DFT results

CO3Sr in R3m, no. 160, -0.75% equibiaxial strain in (11-20) by PBEsol => cell volume per atom 13 Å³/atom; vs measured: unstrained CO3Sr (Pnma): volume = 12.84 Å³/atom (diffraction)
ordered Sn0.25Ge1.75Pb in P3m1, no. 156 by r2SCAN (remark: doubtful) => average DOS within approximately ±0.4 eV of the Fermi level 0.229 states/eV per atom